Calculated properties

With GGA-PBEsol, we obtain for GeSi2 (space group #164) (ε_biax = +3% in the (0001) plane) a lowest optical phonon frequency at Γ (imaginary shown as negative) of 69.46 1/cm, a directionally averaged lattice thermal conductivity κL at 300 K of 57.16 W m-1 K-1, a basal-plane (⊥ c) lattice thermal conductivity at T = 300 K of 63.21 W m-1 K-1 and an average κL at 300 K (isotopically pure) of 64.31 W m-1 K-1.
Calculations on Zn2MgSe3 (space group #119) with WC yield a calculated band gap of 1.53 eV.
With GGA-PBEsol, we obtain for Pd3CdMgSi (space group #160) a lowest optical phonon frequency at Γ (imaginary shown as negative) of -42.25 1/cm.
Calculations on ScSbSe (space group #139) with SOGGA11 (remark: without LO-TO splitting) yield a top zone-centre optical mode of 225 1/cm.
With GGA-PBEsol, we obtain for CdSb-type ZnAs (at 12 GPa) a cell volume per atom of 16.8 A^3/atom. In the lab, ZnAs (Pbca) at ambient pressure shows a volume of 19.46 Å³/atom (100 K, diffraction).
With LDA, we obtain for GaInCu2Te4 (space group #121) (ε_biax = +0.5% in the (001) plane) a cell volume per atom of 28.1 A^3/atom.
With DD-RSH-CAM, we obtain for zincblende SiGe a calculated band gap of 1.01 eV. Experimentally, Si0.5Ge0.5 (alloy, amorphous) has an optical gap of 1.43 eV (film, hydrogenated a-Si,Ge:H, about 50 at.% Ge, magnetron sputtered, Tauc plot).
Calculations on BeTe (space group #216) (uniaxial strain ∥ [110]: -2.25%, transverse dimensions constant) with GGA-PBEsol yield a calculated band gap of 1.62 eV. Experimentally, unstrained BeTe (F-43m) has a band gap of 2.8 eV (indirect).
With HISS, we obtain for Ti2Se (space group #194) (in the Hf2Se lattice) a density of states within about 0.2 eV of the Fermi energy of 0.560 states/eV per atom.
With WC, we obtain for Mo4CuGa (space group I422) (on the lattice of Ta4CuGa) a density of states within about 0.2 eV of the Fermi energy of 0.714 states/eV per atom.
Calculations on TiCd2Se2S2 (space group #42) with GGA-PBEsol (remark: without LO-TO splitting) yield a top zone-centre optical mode of 417 1/cm.
Calculations on C5Sn3 (space group R3m) with r²SCAN yield a density of 6.214 g/cm³, a ⟨dNN⟩ of 1.957 Å, a lattice constant a of 3.408 Å, a lattice parameter c of 33.17 Å and an average distance from the C site to its 4 nearest neighbors of 2.050 Å.
Calculations on SrAuNaSe2 (space group #13) with GGA-PBEsol yield a CBM effective mass of 0.43 m0.
Calculations on BiBaSe3 (space group #12) with GGA-PBEsol (remark: without LO-TO splitting) yield a top zone-centre optical mode of 222 1/cm.
Calculations on Li2KAsS4 (space group #121) with SevenNet-0 (machine-learned potential) yield a cell volume per atom of 23.2 A^3/atom.
Calculations on AlRhPd2 (space group #123) with r2SCAN-L yield a cell volume per atom of 14.5 A^3/atom.
Calculations on AuNi2ZnN (space group #123) with HSE yield a density of states within about 0.2 eV of the Fermi energy of 0.325 states/eV per atom.
Calculations on Al2In3P3As2 (space group #160) with r²SCAN yield a CBM effective mass of 0.10 m0.
Calculations on VNb3O10 (space group #6) with r2SCAN+D3(BJ) yield a cell volume per atom of 12.2 A^3/atom.
Calculations on TaAlSr2O6 (space group #12) with GGA-PBEsol yield a one-third of the trace of the high-frequency dielectric tensor of 4.405 and a static refractive index n(0) averaged over directions of 2.099.
With LDA, we obtain for zincblende BeSe (space group #216) (ε_biax = +0.5% in the (001) plane) a strain energy per atom of 0.377 meV atom⁻¹ and a mean in-plane stress σ∥ (positive = tensile) of 0.730 GPa.
With HSE, we obtain for SnInPd (space group #216) a lowest optical phonon frequency at Γ (imaginary shown as negative) of 124.8 1/cm.
Calculations on LuBaO6I (space group #149) (ε_biax = +3% in the (0001) plane) with DD-r2SCANH+SOC yield a calculated band gap of 5.63 eV.
With GGA-PBEsol, we obtain for Ru5Ti2W (space group #42) a density of states within about 0.2 eV of the Fermi energy of 1.019 states/eV per atom.
With GFN1-xTB (tight binding), we obtain for Sn3Ge8Pb (space group #156) a c44 of 20.01 GPa, a νH of 0.348, an aggregate compressional wave velocity VP of 3.953 km s⁻¹, a vt (polycrystal) of 1.906 km s⁻¹ and an elastic Debye temperature θD of 211.4 K.
With AM05, we obtain for Ru2Nb (space group #71) a cell volume per atom of 14.7 A^3/atom.
Calculations on TiVCSi (space group Pmm2) with GGA-PBEsol yield a lowest optical phonon frequency at Γ (imaginary shown as negative) of 28.00 1/cm.
With r²SCAN, we obtain for MnGa4 (space group Im-3m) (+2% biaxial strain in the (111) plane) a cell volume per atom of 17.9 A^3/atom.
Calculations on hcp Au (space group P63/mmc) with GGA-PBEsol (remark: without LO-TO splitting) yield a top zone-centre optical mode of 145 1/cm.
With r2SCAN+SOC, we obtain for InZnY2 (space group #225) (ε_biax = +0.5% in the (110) plane) a cell volume per atom of 24.9 A^3/atom.
Calculations on Nb4N5 (space group #87) (ε_biax = +1.6% in the (001) plane) with GGA-PBEsol (remark: without LO-TO splitting) yield a top zone-centre optical mode of 633 1/cm.
With DD-RSH-CAM, we obtain for AuLiF4 (space group #140) a calculated lowest direct bandgap of 7.711 eV.